DFT results

GeSi5N8 (Pm), -3% equibiaxial strain in (001)
functional: HSE06@PBE
theoretical band gap: 5.58 eV

ScZnAlO4 (R3m), -1.2% biaxial strain in the (0001) plane
functional: HSE06 hybrid DFT
theoretical band gap: 5.10 eV

Ti4CN3 (Pmmm), +4.5% equibiaxial strain in (001)
functional: DFT (PBE)
theoretical band gap: 0.00 eV

CaCd2ZnO4 (Pm), shear strain of +1.2% between the [010] and [001] directions
functional: DFT-LDA
theoretical band gap: 0.73 eV

Sb4GaVO10 (Cm)
functional: PW91
theoretical band gap: 2.12 eV

SnSi3 (R3m)
functional: DFT (PBE)
theoretical band gap: 0.19 eV

cesium strontium bromide (Pm-3m), with the lattice vectors of CsCaBr3
functional: DFT (PBE)
theoretical band gap: 4.47 eV

MoSSe (P-6m2)
functional: HSE06@PBE
theoretical band gap: 1.18 eV
measured: MoSSe (P3m1): optical gap 1.68 eV (film, 1 layer, photoluminescence)

Zn8S7Se (P3m1)
functional: PBE0@PBE
theoretical band gap: 3.66 eV

In2ScAlN4 (Cm)
functional: SCAN
theoretical band gap: 1.44 eV

SnWO5 (Pm)
functional: WC
theoretical band gap: 0.33 eV

RuMo7 (P2/m)
functional: r2SCAN meta-GGA
theoretical band gap: 0.00 eV

InGaS3 (Cm)
functional: GW (G0W0@PBE)
theoretical band gap: 1.90 eV
measured: InGaS3 (P61): band gap 2.73 eV (imaging spectroscopic ellipsometry)

ScYAl2O6 (P-3m1), at 10 GPa
functional: GW (G0W0@PBE)
theoretical band gap: 5.98 eV

Pb2ZnO3 (C2/m), with the lattice vectors of Sn2ZnO3
functional: PBEsol+D3(BJ)
theoretical band gap: 1.25 eV

Ga4Se3S (P3m1)
functional: TASK
theoretical band gap: 2.09 eV

cadmium selenate (Cmcm), uniaxial strain ε = +2.25% along [100]
functional: PBE+D3
theoretical band gap: 1.73 eV

AgCuSnSe3 (Cm), uniaxial strain ε = +0.75% along [100]
functional: PBE+D3
theoretical band gap: 0.00 eV

BaSrNb4O12 (P2/m)
functional: DFT (PBEsol)
theoretical band gap: 3.61 eV
measured: Ba0.5Sr0.5Nb2O6 (alloy, P4bm): band gap 3.4 eV (indirect, with tail to 2.6 eV, photoelectrolysis quantum efficiency)

KAg2PS4 (I-42m), +3% equibiaxial strain in (100)
functional: GW (G0W0@PBE)
theoretical band gap: 2.34 eV
measured: unstrained KAg2PS4 (I-42m): band gap 2.92 eV (powder, optical absorption edge)

InGa3P4 (Cm), +3.6% biaxial strain in the (100) plane, other dimensions held
functional: GLLB-SC
theoretical band gap: 1.44 eV

titanium dioxide (P3121)
functional: DFT (PBEsol)
theoretical band gap: 3.39 eV
measured: TiO2 (anatase, I41/amd): band gap 3.2 eV (bulk value)

chromium(II,III) fluoride (C2/c), collinear AFM, moments changing sign from one (001) plane to the next
functional: DFT (PBE)
theoretical band gap: 0.65 eV

lanthanum oxide (P6/mmm), P-62m before relaxation
functional: GW (G0W0@PBE)
theoretical band gap: 2.57 eV
measured: La2O3 (P-3m1): band gap 6.0 eV (indirect, approximate)

TaNbP2 (R-3m)
functional: DFT (PBE)
theoretical band gap: 0.00 eV

MgZn2O3 (P3m1), -1.5% equibiaxial strain in (10-10)
functional: HSE06@PBE
theoretical band gap: 2.88 eV
measured: MgZn2O3 (alloy, P63mc): band gap 3.99 eV (film, optical transmission)

cubic sodium tantalate
functional: r2SCAN+SOC
theoretical band gap: 2.66 eV
measured: NaTaO3 (Pnma): band gap 3.91 eV

Ge2STe (Pm), +0.8% equibiaxial strain in (001)
functional: DFT (PBEsol)
theoretical band gap: 0.22 eV

MgPb4SSe4 (I4mm)
functional: DFT-LDA
theoretical band gap: 0.34 eV

cubic CsSnBr3 (Pm-3m)
functional: r2SCAN meta-GGA
theoretical band gap: 0.69 eV

zinc-blende SiGe, -1.5% equibiaxial strain in (001)
functional: DFT (PBE)
theoretical band gap: 0.39 eV
measured: Si0.5Ge0.5 (alloy, amorphous): optical gap 1.43 eV (film, hydrogenated a-Si,Ge:H, about 50 at.% Ge, magnetron sputtered, Tauc plot)

Sr2HfSnO6 (I4/m)
functional: PBE0
theoretical band gap: 6.60 eV